Simulation summary

At the DFT-PBE level, BaTi5O11 (P21/c, no. 14) shows a lattice constant a of 7.615 Å, a lattice constant b of 14.215 Å, a lattice constant c of 10.032 Å and a cell angle β of 130.35 degrees. At the PBE+D3 level, pyrochlore Y2Ti2O7 shows an isotropic shear modulus of 104 GPa, an isotropic Young's modulus of 264 GPa, an isotropic Poisson's ratio of 0.272, an elastic constant C11 of 343 GPa, an elastic constant C12 of 118 GPa and an elastic constant C13 of 118 GPa. In experiments on Y2Ti2O7 (Fd-3m), the C11 is 329.5 GPa (single crystal, resonant ultrasound spectroscopy). At the rev-vdW-DF2 level, orthorhombic CaZrO3 (Pnma, no. 62) shows an energy of formation of -3.51 eV/atom. As measured, it has a formation enthalpy of -1766.9 kJ/mol (298 K). According to vdW-DF2, AgAsSe2 (R-3m) has a calculated band gap of 0.00 eV. Measurements on AgAsSe2 (rocksalt (B1), Fm-3m) find a band gap of 0.9 eV. At the revPBE+D3 level, pyrophanite (MnTiO3) (R-3, no. 148) (remark: D3 may have made this false; the highest of several in any direction) shows a LO phonon at Γ of 672 cm⁻¹. At the DFT-PBEsol level, PtS (P42/mmc, no. 131) shows an energy of formation of -0.46 eV/atom. Experiment gives PtS (P42/mmc) a formation enthalpy of -81.6 kJ/mol, or -0.423 eV/atom (cooperite). According to revPBE, Heusler Mn2VGa (Fm-3m, no. 225) has a spin moment of Mn of 1.47 μB and a spin moment of V of 0.88 μB. Measurements on Mn2VGa (Fm-3m) find an ordered moment of 1.28 μB (for Mn, with roughly 8% anti-site disorder, at 6 K, by neutron diffraction) and an ordered moment of 0.7 μB (for V, with roughly 8% anti-site disorder, at 6 K, by neutron diffraction). At the vdW-DF2 level, BaMn2As2 (I4/mmm, no. 139) shows a longitudinal speed of sound of 3.69 km/s, a transverse speed of sound of 2.04 km/s and a Debye temperature of 230 K. In experiments on it, the Debye temperature is 246 K (tetragonal ThCr2Si2-type, calorimetric, low-temperature heat capacity). According to PBE+D3, Ni2In-type MnPtGa has a volume of 14.5 Å³/atom. In experiments on MnPtGa (P63/mmc), the volume is 15.08 Å³/atom (diffraction). At the BLYP level, MgGa2S4 (C2/c) shows a volume of 23.0 Å³/atom. When MgGa2S4 (C2/c) is measured, the volume is 20.81 Å³/atom (diffraction). At the r2SCAN+D3 level, Cu2ZnSiS4 (Pmn21) shows a volume of 17.6 Å³/atom. In experiments on it, the volume is 18.26 Å³/atom (296 K, diffraction). At the HSEsol level, Ag2PdO2 (Immm, no. 71) shows a calculated band gap of 1.02 eV. According to optB86b-vdW, PtTe (R-3m) has a volume of 23.2 Å³/atom. Experiment gives it a volume of 22.65 Å³/atom (diffraction). At the RPBE level, Bi2ZnB2O7 (Pba2) shows a lattice constant a of 11.097 Å, a lattice constant b of 11.316 Å and a lattice constant c of 5.002 Å. Experimentally, Bi2ZnB2O7 (Pba2) has a = 10.823, b = 11.016, c = 4.884 Å (293 K, diffraction, on the paper's own axes). According to DFT-HSE06, monoclinic Li2ZrO3 (C2/c) has an energy of formation of -2.84 eV/atom. Measurements on it find a formation enthalpy of -1760.2 kJ/mol (298.15 K). At the G0W0 and the Bethe-Salpeter equation, for the lowest exciton, which may be dark or indirect level, Ba6SbB3S12 (P21/c, no. 14) (geometry from r2SCAN plus rVV10 nonlocal correlation) shows a calculated optical gap of 3.46 eV.